1. NaCu$_2$ [Fd-3m, #227], substitutional zinc on the copper site (Zn$_\text{Cu}$), 1 of 16 replaced: AM05 mean density of states in a window of roughly ±0.4 eV centred on E$_F$ 0.281 states/eV per atom
2. WO$_2$ [P2$_1$/c, #14]: PBE mean density of states in a window of roughly ±0.4 eV centred on E$_F$ 0.232 states/eV per atom
3. ZrSi$_2$ [C2/c, #15]: rev-vdW-DF2 mean density of states in a window of roughly ±0.4 eV centred on E$_F$ 0.247 states/eV per atom
4. TiVSiGe [Pmm2, #25], substitutional silver on the titanium site (Ag$_\text{Ti}$) (next to 4 Ge, 2 Si and 6 Ti), 1 of 8 replaced: PBE mean density of states in a window of roughly ±0.4 eV centred on E$_F$ 0.767 states/eV per atom
5. Sr2ZrRuO6 [I4/m], neutral Sr vacancy, 30-atom cell: PBEsol mean density of states in a window of roughly ±0.4 eV centred on E$_F$ 0.274 states/eV per atom, DOS spin polarization near E$_F$ -18.67 %, net magnetic moment of the simulation cell (spin only) 7.699 μ_B, largest local spin magnetic moment μ$_{spin}$ 1.299 μ_B
6. ordered In$_{0.5}$Al$_{0.5}$As$_{0.5}$Sb$_{0.5}$ [R3m, #160], substitutional silicon on the arsenic site (Si$_\text{As}$), with 14.3% silicon: PBEsol mean density of states in a window of roughly ±0.4 eV centred on E$_F$ 0.428 states/eV per atom
7. Li$_{15}$Si$_4$ [I-43d, #220], neutral silicon vacancy (V$_\text{Si}$), periodic cell with 38 atoms: r2SCAN mean density of states in a window of roughly ±0.4 eV centred on E$_F$ 0.143 states/eV per atom
8. ThAl$_2$ [Fd-3m, #227]: r2SCAN mean density of states in a window of roughly ±0.4 eV centred on E$_F$ 0.745 states/eV per atom
9. TiMoN$_2$ [P6$_3$/mmc, #194], neutral antisite titanium on the molybdenum sublattice (Ti$_\text{Mo}$), periodic cell with 32 atoms: PBEsol mean density of states in a window of roughly ±0.4 eV centred on E$_F$ 0.550 states/eV per atom
10. hcp Zn [P63/mmc], (10-10) surface, 9.0 Å film: LDA (remark: doubtful) mean density of states in a window of roughly ±0.4 eV centred on E$_F$ 0.300 states/eV per atom
11. Zr3TaC4 [R-3m], neutral Zr vacancy (site 2 of 2), 32-atom cell: PBEsol mean density of states in a window of roughly ±0.4 eV centred on E$_F$ 0.287 states/eV per atom
12. NaAg$_2$ [Fd-3m, #227], neutral hydrogen interstitial (H$_\text{i}$), periodic cell with 24 atoms: PBEsol mean density of states in a window of roughly ±0.4 eV centred on E$_F$ 0.264 states/eV per atom
13. TiSn$_2$NbS$_8$ [P3m1, #156], substitutional arsenic on the sulfur site (As$_\text{S}$) (site 2 of 8), with 12.5% arsenic: optB88-vdW mean density of states in a window of roughly ±0.4 eV centred on E$_F$ 0.345 states/eV per atom
14. ordered HfS$_{0.5}$SeTe$_{0.5}$ [P3m1, #156]: r2SCAN+D3(BJ)-ATM (remark: doubtful) mean density of states in a window of roughly ±0.4 eV centred on E$_F$ 0.121 states/eV per atom
15. NbMoS$_4$ [Cm, #8], substitutional bismuth on the sulfur site (Bi$_\text{S}$) (site 1 of 4), 1 of 24 replaced: GFN1-xTB (tight binding) mean density of states in a window of roughly ±0.4 eV centred on E$_F$ 0.429 states/eV per atom
16. ordered Zr$_{0.5}$Ti$_{0.5}$GeSi [P2, #3], substitutional hafnium on the titanium site (Hf$_\text{Ti}$) (10-fold site), with 25% hafnium: PBEsol mean density of states in a window of roughly ±0.4 eV centred on E$_F$ 0.353 states/eV per atom
17. NiSi [Pmmn], neutral Ni vacancy, 32-atom cell: r2SCAN+rVV10 mean density of states in a window of roughly ±0.4 eV centred on E$_F$ 0.282 states/eV per atom
18. RbWN$_2$F [P4/mmm, #123], neutral rubidium vacancy (V$_\text{Rb}$), periodic cell with 30 atoms: PBEsol (remark: doubtful: the average over energy may be far from the value at the Fermi level itself, and can even change the other way) mean density of states in a window of roughly ±0.4 eV centred on E$_F$ 0.363 states/eV per atom
19. InGaBi2 [P-4m2], Zn substituting for Ga, 25% Zn: PBEsol mean density of states in a window of roughly ±0.4 eV centred on E$_F$ 0.378 states/eV per atom
20. LaCrGe$_3$ [P6$_3$/mmc, #194]: RPBE mean density of states in a window of roughly ±0.4 eV centred on E$_F$ 0.418 states/eV per atom, DOS spin polarization near E$_F$ -8.79 %, largest local spin magnetic moment μ$_{spin}$ 1.748 μ_B [expt.: ordered moment = 1.25 μB (hexagonal BaNiO3-type, for Cr)]
21. ordered PtS$_{0.5}$Se$_{1.5}$ [P3m1, #156]: LDA mean density of states in a window of roughly ±0.4 eV centred on E$_F$ 0.250 states/eV per atom
22. Zr2NbCN2 [Imm2], O substituting for N (site 1 of 2), 25% O: PBEsol mean density of states in a window of roughly ±0.4 eV centred on E$_F$ 0.386 states/eV per atom
23. TiSi [Cmmm, #65]: r2SCAN mean density of states in a window of roughly ±0.4 eV centred on E$_F$ 0.547 states/eV per atom
24. Si$_3$CGe$_2$ [Cm, #8], substitutional boron on the carbon site (B$_\text{C}$) (site 2 of 2), 1 of 6 replaced: rev-vdW-DF2 mean density of states in a window of roughly ±0.4 eV centred on E$_F$ 0.084 states/eV per atom
25. BaAu$_2$ [P6/mmm, #191], neutral gold vacancy (V$_\text{Au}$), periodic cell with 36 atoms: PBEsol mean density of states in a window of roughly ±0.4 eV centred on E$_F$ 0.340 states/eV per atom
26. ordered Ge$_{0.75}$Sn$_{0.25}$ [P-4m2, #115]: PBE mean density of states in a window of roughly ±0.4 eV centred on E$_F$ 0.075 states/eV per atom
27. ordered Ta$_{0.5}$Nb$_{0.5}$N [P-6m2, #187], substitutional vanadium on the tantalum site, with 25% vanadium: PBEsol mean density of states in a window of roughly ±0.4 eV centred on E$_F$ 0.217 states/eV per atom
28. Nb$_3$Sb [P4$_2$/mmc, #131], substitutional titanium on the niobium site (Ti$_\text{Nb}$) (site 2 of 2), 4.17% Ti-doped, under -1.6% (001) epitaxial strain: LDA (remark: doubtful) mean density of states in a window of roughly ±0.4 eV centred on E$_F$ 0.635 states/eV per atom
29. PtPdSi [I-4m2], neutral Pd-on-Pt antisite, 24-atom cell: r2SCAN mean density of states in a window of roughly ±0.4 eV centred on E$_F$ 0.403 states/eV per atom
30. KWN2F [Pmmm], O substituting for F, 1 in 6: vdW-DF-cx mean density of states in a window of roughly ±0.4 eV centred on E$_F$ 0.266 states/eV per atom
31. CuPt-ordered GaAs$_{0.5}$Sb$_{0.5}$ [R3m, #160], neutral arsenic self-interstitial (As$_\text{i}$), periodic cell with 28 atoms: r2SCAN mean density of states in a window of roughly ±0.4 eV centred on E$_F$ 0.109 states/eV per atom
32. CoWP [Pnma], Zn substituting for Co, 1 in 8: RPBE mean density of states in a window of roughly ±0.4 eV centred on E$_F$ 0.678 states/eV per atom